First-principles data

According to GGA-PBEsol, Y2VPO8 (I-4m2, No. 119) has a formation energy of -3.14 eV per atom.
According to GGA-PBEsol, YRuIr (Imma, No. 74) (-1.5% biaxial strain in the (001) plane) has a volume of 17.2 Å³ per atom.
At the TPSS level, AgTaSe3 (Cmcm, No. 63) shows a density of states within about 0.2 eV of the Fermi level of 0.068 states/eV per atom.
At the GGA-PBEsol level, Ti6GeSi (P-6m2, No. 187) shows a formation energy of -0.50 eV per atom.
At the r²SCAN level, 2H-copper(I) aluminate (-2.4% biaxial strain in the (11-20) plane) shows an energy relative to the unstrained cell of 18.95 meV/atom and a mean in-plane stress, positive in tension of -13.26 GPa.
According to DFT-LDA, CdIn2Te2Se2 (C2, No. 5) has a formation energy of -0.43 eV per atom.
According to GGA-PBEsol, V2MoRh (Fm-3m, No. 225) has a phonon-limited resistivity at 300 K of 50.1 μΩ cm.
At the r2SCAN+D3(BJ) level, VSeCl (C2/m, No. 12) (remark: doubtful: it relaxed to a cell whose proportions differ from the given one's by over 8%) shows a volume of 21.5 Å³ per atom.
At the GGA-PBEsol level, Nb3Co2Al3 (P-62m, No. 189) (on the lattice of Nb3Co2In3) (remark: without LO-TO splitting) shows a highest zone-center phonon of 257 cm⁻¹.
At the HSE level, MgZnSeS (P1, No. 1) shows a formation energy of -1.12 eV per atom.
At the r²SCAN level, YHfNO2 (I212121, No. 24) (remark: doubtful: two programs disagree under PBEsol) shows a formation energy of -3.08 eV per atom.
According to OFR2, Nb2Cr (I4/mcm, No. 140) has a density of states within about 0.2 eV of the Fermi level of 1.254 states/eV per atom.
As measured, unstrained InTe (Fm-3m) has a = 6.154 Å. As measured, unstrained InTe (tetragonal, I4/mcm) has a density of 6.29 g/cm³. At the r²SCAN level, indium(II) telluride-II (+2.4% biaxial strain in the (111) plane) shows a lattice constant a of 6.278 Å, a density of 6.519 g/cm³, a mean distance to the nearest neighbour of 3.139 Å, a shortest distance from In to its first shell of neighbours of 3.139 Å, a longest distance from In to its first shell of neighbours of 3.139 Å and a strain normal to the (111) plane of -2.534 %.
According to DFT-LDA, CaBiSbF8 (Cm, No. 8) (remark: doubtful) has an electron effective mass of 1.59 electron masses.
At the r²SCAN level, Pt4Al7Sn (P-43m, No. 215) shows a shear modulus (Hill average) of 41.59 GPa, a Young's modulus (Hill average) of 113.6 GPa, a highest zone-centre vibration of the computed cell of 315.1 cm⁻¹, an energy of mixing from PtSn2 and PtAl2 in the Fm-3m structure of 14.43 meV/atom, a Poisson's ratio (Hill average) of 0.366 and a longitudinal speed of sound in a polycrystal of 4.814 km/s.
In the lab, Ta2O5 (phase not stated) shows a band gap of 4.0 eV (n-type). At the HSE level, B-tantalum(V) oxide shows a theoretical band gap of 4.73 eV.